rhombohedral BiTe in R-3m, +0.5% isotropic strain within the (0001) plane by DFT (PBE) => volume 33.8 Å³/atom [lab value: unstrained BiTe (P-3m1): volume = 33.94 Å³/atom (diffraction)]
orthorhombic Sn3Se2Te in Immm by DFT (PBEsol) => volume 27.9 Å³/atom
MgZn4O5 in P3m1, +1% uniaxial strain along [1-100] by DFT (PBEsol) => volume 11.9 Å³/atom
hexagonal Na3Sb, +2.4% isotropic strain within the (11-20) plane by DFT (PBEsol) => volume 29.8 Å³/atom [lab value: unstrained Na3Sb (P63/mmc): volume = 29.48 Å³/atom (diffraction)]
tetragonal Mg3SSe2 in I-4m2 by DFT (PBE) => volume 26.2 Å³/atom
CsCl-type RuSi by PW91 => volume 12.7 Å³/atom
cristobalite-type BPO4 in I-4, -0.5% uniaxial strain along [100] by PBE+D3(BJ) => volume 10.1 Å³/atom [lab value: unstrained BPO4 (I-4): volume = 10.38 Å³/atom (diffraction)]
cubic Sc3SnGe in Pm-3m by DFT (PBEsol) => volume 24.4 Å³/atom
BaAl4 in I4/mmm, at 2 GPa by optB86b-vdW => volume 22.7 Å³/atom
cubic CuAl in Pm-3m by EAM (force field) => volume 14.0 Å³/atom [lab value: CuAl (C2/m): volume = 14.03 Å³/atom (diffraction)]
orthorhombic Cu4Mn4PAs3 in Amm2, -1% isotropic strain within the (001) plane by DFT (PBEsol) (remark: not the ground state) => volume 12.8 Å³/atom
monoclinic TaVO5 in Pm by MACE-MPA-0 (machine-learned potential) => volume 13.2 Å³/atom [lab value: TaVO5 (Pnma): volume = 16.19 Å³/atom (diffraction)]
fcc Pt by r²SCAN+rVV10 => volume 15.2 Å³/atom [lab value: volume = 15.09 Å³/atom (diffraction)]
orthorhombic LaTiNO2 in Pmma by DFT (PBEsol) => volume 12.1 Å³/atom
tetragonal TlAlAs2 in P4/mmm, pressure: 4.5 GPa by PBE+D3(BJ) => volume 19.9 Å³/atom
tetragonal Pb2HfZrO6 in I4mm by r2SCAN meta-GGA => volume 14.4 Å³/atom